K3VMo3O13·2H2O (C2/m): calculated and measured properties

Volume: measured: 13.09 Å³/atom (293 K, diffraction) | calculated: r2SCAN 13.12 Å³/atom